First-principles data

Experimentally, InPS4 (I-4) has a band gap of 3.44 eV.
Q: What does QSGW give for InPS$_4$ in I$\bar{4}$, No. 82 (r2SCAN-optimized structure)?
A: The theoretical bandgap is 4.52 eV.